According to HSE06 with spin-orbit coupling, 1T-PtS2 (geometry from r2SCAN plus rVV10 nonlocal correlation) has a computed band gap of 1.3 eV. As measured, it has a band gap of 0.95 eV (layer-type structure).
According to B3LYP, NaSmP2S6 (space group No. 14) (r2SCAN-optimized structure) (remark: 4f levels left out) has a computed band gap of 4.2 eV.
According to PBEsol, Cs2Ag2TiS4 (space group P42/mcm) has a computed band gap of 1.4 eV. When it is measured, the band gap is 2.44 eV (optical absorption).
At the G0W0@HSE06 level, Zn2MoO4(SeO3) (space group P21) (on the r2SCAN structure) shows a computed band gap of 6.6 eV.